DFT results

compound, symmetry, theory, result, measured
ordered Si0.5Ge0.5, P-6m2, GW (G₀W₀@PBE), computed band gap 0.56 eV, "Si0.5Ge0.5 (alloy, amorphous): optical gap = 1.43 eV (film, hydrogenated a-Si,Ge:H, about 50 at.% Ge, magnetron sputtered, Tauc plot)"
antifluorite potassium monoxide, -, GGA-PBE, volume 22.7 Å³ per atom, volume = 22.22 Å³/atom (diffraction)